1. AlInSb2 (space group P3m1): evGW0@r²SCAN theoretical smallest direct gap 1.244 eV
2. Al2Ga2NP3 (space group C2): DFT-LDA theoretical smallest direct gap 0.918 eV
3. Br4ClISc2 (space group Cm): r²SCAN+rVV10 theoretical smallest direct gap 3.048 eV
4. As4CaMg5 (space group P-3m1), -4.5% biaxial strain in the (10-10) plane, other dimensions held: HSE12 theoretical smallest direct gap 2.575 eV, energy relative to the unstrained cell 40.82 meV/atom, mean in-plane stress, positive in tension -7.234 GPa
5. AlBN2 (space group P-4m2), +2% biaxial strain in the (001) plane, other dimensions held: DD-r²SCANH theoretical smallest direct gap 5.133 eV
6. HgILaO6 (space group P312): B1WC theoretical smallest direct gap 3.259 eV
7. RbLiCl2 (space group P4/nmm): HSE06 hybrid DFT theoretical smallest direct gap 6.447 eV
8. HfMg2N4Ti (space group P2/m), +1% uniaxial strain along [001]: HSE06 hybrid DFT theoretical smallest direct gap 1.650 eV, energy relative to the unstrained cell 1.372 meV/atom, uniaxial stress, positive in tension 4.496 GPa
9. BaZrSe3 (space group Pm-3m): TASK theoretical smallest direct gap 1.276 eV
10. In3Al4Sb7 (space group R3m): r²SCAN+D3(BJ)-ATM theoretical smallest direct gap 1.040 eV
11. zincblende AlP (space group F-43m), +1% biaxial strain in the (110) plane, other dimensions held: OFR2 theoretical smallest direct gap 3.216 eV [measured: unstrained AlP (F-43m): smallest direct gap = 3.62 eV (experimental value from Madelung's handbook)]
12. Ba3CaTe4 (space group Cmmm), -2% biaxial strain in the (001) plane: HSE06 hybrid DFT theoretical smallest direct gap 2.173 eV
13. PbFCl-type FLaSe (space group P4/nmm): LDA+SOC theoretical smallest direct gap 0.961 eV [measured: band gap = 2.2 eV]
14. N3Sr3Ta (space group Cmcm), on the lattice of Ca3TaN3: HSE12s theoretical smallest direct gap 1.974 eV
15. BiRbTe2 (space group R-3m): rSCAN theoretical smallest direct gap 1.539 eV
16. In2O6SnSr (space group R3), on the lattice of CaIn2SnO6: BLYP theoretical smallest direct gap 1.937 eV
17. C4Hf2SnTi (space group P3m1): B3LYP theoretical smallest direct gap 2.456 eV
18. Cs3RbAu2P2 (space group Pm), -3% biaxial strain in the (001) plane: DFT-LDA theoretical smallest direct gap 0.646 eV
19. Br6PdSr (space group R-3m): HSE06 hybrid DFT theoretical smallest direct gap 1.176 eV
20. In3GaP4 (space group Pm): DFT-LDA theoretical smallest direct gap 0.456 eV [measured: In0.75Ga0.25P (P63mc): band gap = 1.6 eV (nanostructure, 10 K, photoluminescence assigned to band-to-band emission)]
21. ilmenite-type O3SiZn: HSE06 hybrid DFT theoretical smallest direct gap 6.134 eV
22. NaRhS2 (space group P-3m1), +1% uniaxial strain along [11-20]: PBE0 theoretical smallest direct gap 2.950 eV
23. CdMgO4Zn2 (space group Pmm2): HSE06 hybrid DFT theoretical smallest direct gap 2.320 eV
24. Na2O4RbSb (space group I-42m), +2% biaxial strain in the (001) plane: DFT-LDA theoretical smallest direct gap 2.659 eV
25. PbZn3Se2Te2 (space group Amm2): HSE06 hybrid DFT theoretical smallest direct gap 2.073 eV
26. Al2AsInP2 (space group I-4m2), -3.6% uniaxial strain along [110]: HSEsol theoretical smallest direct gap 2.344 eV
27. La2O2Te (space group P-3m1): PBEsol+SOC theoretical smallest direct gap 1.002 eV
28. CuAu-ordered AlGaN2, +1.12% shear strain between [100] and [001]: HSE06 hybrid DFT theoretical smallest direct gap 4.169 eV
29. rocksalt AlN: LC-ωPBE theoretical smallest direct gap 13.13 eV [measured: AlN (F-43m): smallest direct gap = 5.93 eV (film, spectroscopic ellipsometry)]
30. AsB4P2Sb (space group Amm2): r2SCAN meta-GGA theoretical smallest direct gap 0.920 eV
31. 10H-CSi (space group P3m1), +0.5% biaxial strain in the (10-10) plane: HSE06 hybrid DFT theoretical smallest direct gap 4.107 eV [measured: unstrained CSi (3C, F-43m): smallest direct gap = 6.0 eV (298 K)]
32. CaP2Zn2 (space group P-3m1), +3% uniaxial strain along [11-20]: optB88-vdW theoretical smallest direct gap 0.683 eV